Calculated properties

With HSE06 hybrid DFT, we obtain for monoclinic Ag3Pd2Sn in C2 (pressurized to 5 GPa) a density of states within about 0.2 eV of the Fermi level of 0.273 states/eV per atom.
Calculations on trigonal IrCoCu2Al6 in P3m1 (+6.75% shear, axes [0001] and [1-100]) with mBEEF yield a density of states within about 0.2 eV of the Fermi level of 0.255 states/eV per atom.
Calculations on hexagonal La3Ag2NiSn3 in P-62m with GGA-PBEsol yield a density of states within about 0.2 eV of the Fermi level of 0.735 states/eV per atom, a shear modulus (Hill average) of 33.76 GPa, a Young's modulus (Hill average) of 88.13 GPa, an elastic constant C11 of 114.9 GPa, an elastic constant C12 of 47.90 GPa and an elastic constant C13 of 61.77 GPa.
Calculations on rhombohedral ScCuO3 in R-3c (constrained to the GdCuO3 lattice) with OFR2 yield a calculated band gap of 0.00 eV.
With r2SCAN meta-GGA, we obtain for Zr2MnCu in P4/mmm (P4/mmm order with 33% unlike pairs) a volume of 16.7 Å³/atom.
With HSE06 hybrid DFT, we obtain for monoclinic NbW5 in C2/m a formation energy of -0.05 eV/atom.
With r2SCAN meta-GGA, we obtain for monoclinic Zr5CrN6 in C2/m (remark: not the ground state) a net magnetic moment of 0.23 μB/atom.
Calculations on monoclinic BiO2 in C2/c (+3% (001) biaxial strain) with DFT-LDA yield a mean electron effective mass of 0.62 m_e.
Calculations on Y2AsP in P4/mmm with SevenNet-0 (machine-learned potential) yield a bulk modulus of 78 GPa.
Calculations on hexagonal V2GaC in P63/mmc (+1.2% (10-10) biaxial strain) with GGA-PBEsol yield a density of states within about 0.2 eV of the Fermi level of 0.574 states/eV per atom, an energy relative to the unstrained cell of 4.168 meV/atom and a mean in-plane stress, positive in tension of 4.731 GPa.
With GGA-PBEsol, we obtain for cubic Np in Im-3m a volume of 16.8 Å³/atom. Experiment gives Np (Pnma) a volume of 19.22 Å³/atom (diffraction).
With r2SCAN meta-GGA, we obtain for In4SiC4 in P63mc a shear modulus (Hill average) of 62.17 GPa, a Young's modulus (Hill average) of 157.6 GPa, an elastic constant C11 of 219.0 GPa, an elastic constant C12 of 101.1 GPa, an elastic constant C13 of 54.19 GPa and an elastic constant C33 of 177.9 GPa.